Simulation summary

PBE+D3(BJ) gives the GaP(110) surface (9.6 Å thick film) an ionization potential of 5.3 eV. When it is measured, the ionisation energy is 6.01 eV ((110) face).